monoclinic BaF7FeMg in P21/c, #14
functional: r²SCAN+U
V/N: 13.1 Å³ per atom

monoclinic Rb2S6ThU in P21/c, #14
functional: r²SCAN+rVV10
V/N: 28.9 Å³ per atom

orthorhombic CoGd3 in Pnma, #62
functional: r2SCAN meta-GGA
V/N: 26.7 Å³ per atom
measured: volume = 26.57 Å³/atom (diffraction)

rhombohedral Ca8Pd6Sr in R-3, #148
functional: r2SCAN meta-GGA
V/N: 26.5 Å³ per atom

monoclinic KPdSn in C2/m, #12
functional: r2SCAN meta-GGA
V/N: 29.6 Å³ per atom

Ca4BiSbN in I4mm
functional: r²SCAN+rVV10
V/N: 26.2 Å³ per atom

monoclinic LaNaS4Sr2 in P2/m, #10
functional: r²SCAN+rVV10
V/N: 26.1 Å³ per atom

tetragonal CoGa4Ge2Y2 in I4/mmm, #139
functional: r2SCAN meta-GGA
V/N: 18.4 Å³ per atom

orthorhombic Au6SrZn6 in Immm, #71
functional: r2SCAN meta-GGA
V/N: 17.1 Å³ per atom

Ti3TeO8 in P1
functional: r2SCAN meta-GGA
V/N: 18.2 Å³ per atom

orthorhombic CoRh2Zr6 in Amm2, #38
functional: r2SCAN meta-GGA
V/N: 19.4 Å³ per atom

cubic BaSe3Zr in Pm-3m, #221
functional: r²SCAN+rVV10
V/N: 28.7 Å³ per atom

tetragonal CuNi5Ti4 in P4/mmm, #123
functional: r2SCAN meta-GGA
V/N: 12.8 Å³ per atom

orthorhombic Cl3Cu3P8S6 in Pnma, #62
functional: r2SCAN meta-GGA
V/N: 23.6 Å³ per atom

hexagonal B2PrRh3 in P6/mmm, #191
functional: r2SCAN meta-GGA
V/N: 13.5 Å³ per atom
measured: volume = 13.37 Å³/atom (diffraction)

orthorhombic La2Pd2RhSn3Y in Amm2, #38
functional: r2SCAN meta-GGA
V/N: 23.0 Å³ per atom